Computed values

hybrid DFT (HSE06) predicts that stannite-type copper zinc tin sulfide has a computed smallest direct gap of 1.195 eV.
PBEsol0 gives ScGaO3 (space group R3c, #161) a computed smallest direct gap of 5.904 eV.
HSE06@PBE gives KLaHf2O6 (space group Fm-3m) (remark: doubtful) a computed smallest direct gap of 6.327 eV.
HSE06@PBE predicts that corundum-type indium(III) oxide (under biaxial strain of +1% in the (0001) plane) has a computed smallest direct gap of 2.336 eV. Experiment gives unstrained In2O3 (cubic bixbyite, Ia-3) a band gap of 2.9 eV.
DFT-LDA gives a nanosheet of ordered GaTe0.5Se0.25S0.25 a computed smallest direct gap of 1.494 eV.
DFT (PBE) gives ordered Cd0.75Zn0.25Se (space group P21, #4) (ε = +1.5% along [001], all other strain components zero) a computed smallest direct gap of 0.783 eV.
B3PW91 gives Nowotny–Juza lithium zinc phosphide a computed smallest direct gap of 2.632 eV.
LDA (VWN)+SOC predicts that cubic strontium fluoride (space group Fm-3m, #225) has a computed smallest direct gap of 6.482 eV.
PBE+U predicts that ordered Ba0.5Sr0.5TiO3 (space group Fm-3m, #225) (under biaxial strain of +2.4% in the (110) plane) has a computed smallest direct gap of 2.000 eV. In the lab, Ba0.5Sr0.5TiO3 (alloy, Pm-3m) shows a smallest direct gap of 3.96 eV (film, optical transmittance).
DFT (r2SCAN) gives AlBN2 (space group P3m1, #156) a computed smallest direct gap of 5.558 eV.
HSE06@PBE predicts that Ag2InGaTe4 (space group I-4) has a computed smallest direct gap of 1.018 eV. In the lab, AgGa0.5In0.5Te2 (alloy, I-42d) shows a band gap of 1.16 eV (film, 295 K, optical absorption edge).
DFT (PBEsol) predicts that cubic calcium fluoride ((001)-plane biaxial strain: +2.4%, cell clamped out of plane) has a computed smallest direct gap of 7.104 eV. When unstrained CaF2 (fluorite, Fm-3m) is measured, the smallest direct gap is 11.7 eV (single crystal, Γ15-Γ1 interband transition, above exciton peak, reflection spectra).
HSE06@PBE predicts that ordered Hf0.5Zr0.5SSe (space group P-3m1, #164) (uniaxial strain ε = +3% along [1-100]) has a computed smallest direct gap of 1.547 eV.
DFT (PBE) gives half-Heusler ScAuSn (uniaxial strain ε = +3% along [001]) (remark: doubtful: the gap is so narrow that the bands may be crossed or inverted) a computed smallest direct gap of 1.113 eV.
DFT (r2SCAN) gives ScPb2NbO6 (space group Amm2, #38) (under biaxial strain of -4.5% in the (100) plane) a computed smallest direct gap of 3.017 eV. When unstrained ScPb2NbO6 (alloy, Pm-3m) is measured, the band gap is 3.2 eV (optical absorption edge).
DFT-LDA predicts that Cu2TiP2Cl2 (space group Fmm2) has a computed smallest direct gap of 0.591 eV.
DFT (PBE) predicts that ZrSi3O8 (space group P-4m2, #115) (under an applied pressure of 12 GPa) has a computed smallest direct gap of 3.518 eV.
GW (G0W0 from PBE) gives bismuth tantalate (BiTaO4) (space group Cmmm, #65) (initialized in the P2/m phase) a computed smallest direct gap of 2.763 eV. Experiment gives BiTaO4 (P-1) a band gap of 3.06 eV (powder, UV-vis diffuse reflectance).
B3LYP predicts that Hf2SSe3 (space group P3m1) (-0.5% biaxial strain in the (0001) plane) has a computed smallest direct gap of 2.350 eV. When unstrained Hf2SSe3 (alloy, P-3m1) is measured, the band gap is 1.35 eV (300 K, optical absorption edge).
GW (G0W0 from PBEsol) gives BaTiO2S (space group Pm, #6) (uniaxial strain ε = -1.6% along [010]) a computed smallest direct gap of 3.433 eV.
TPSS predicts that TaNb2AsO10 (space group Pm, #6) has a computed smallest direct gap of 1.005 eV.
DFT (PBE) gives Mg3ZnS4 (space group R-3m) (at 6 GPa) a computed smallest direct gap of 2.050 eV.
GW (G0W0 from PBE) gives hafnia (HfO2) (space group P42/mnm, #136) (with the lattice vectors of TiO2) a computed smallest direct gap of 6.021 eV. In experiments on unstrained HfO2 (monoclinic, P21/c), the smallest direct gap is 5.61 eV (powder, 300 K, diffuse reflectance).
PBEsol+U gives KLaTi2O6 (space group I-42m, #121) (uniaxial strain ε = +1% along [001]) a computed smallest direct gap of 2.292 eV.
HSE03 gives α-quartz SiO2 (space group P3121) (+1% biaxial strain in the (11-20) plane) a computed smallest direct gap of 7.499 eV. In the lab, unstrained SiO2 (P42/mnm) shows an optical gap of 8.75 eV (single crystal, 290 K, optical absorption threshold).
rSCAN gives wurtzite magnesium telluride (space group P63mc, #186) (under biaxial strain of +0.75% in the (0001) plane) a computed smallest direct gap of 2.910 eV. Experimentally, unstrained MgTe (β, wurtzite, P63mc) has a band gap of 3.49 eV (direct).
DFT (r2SCAN) gives H2SiMoO6 (space group R-3, #148) a computed smallest direct gap of 1.911 eV.
AM05 gives lanarkite (Pb2SO5) a computed smallest direct gap of 3.234 eV.
PBE0@PBE gives Sr2HfSnO6 (space group Fm-3m, #225) (under an applied pressure of 6 GPa) a computed smallest direct gap of 6.619 eV.
DFT (PBE) gives SiTeO4 (space group Cmmm, #65) (remark: doubtful) a computed smallest direct gap of 0.935 eV.
optB88-vdW predicts that ordered Ga0.125Al0.875As0.5Sb0.5 (space group Cm, #8) ((100)-plane biaxial strain: +3%, cell clamped out of plane) has a computed smallest direct gap of 0.352 eV.
DFT (PBEsol) gives zirconium dioxide (ZrO2) (space group P42/nmc, #137) (under biaxial strain of -3.6% in the (001) plane) a computed smallest direct gap of 4.362 eV. When ZrO2 (tetragonal, P42/nmc) is measured, the smallest direct gap is 5.87 eV (film, nanostructure, 5 nm layers in Al2O3 nanolaminate, Al2O3 absorption subtracted, optical transmission and reflection).